Simulation summary

When CrSe2 (1H (trigonal prismatic) monolayer, P63/mmc) is measured, the band gap is 0.75 eV (monolayer, film, nanostructure, scanning tunneling spectroscopy). CrSe2 in Cmcm, no. 63 was studied in HSE06 (remark: doubtful: a missing or small moment may come from starting with too little spin, or none), where its theoretical energy band gap equals 0.9 eV.
Within r2SCAN+D4, HgF in I4/mmm, no. 139 is found to have a theoretical energy band gap of 1.5 eV.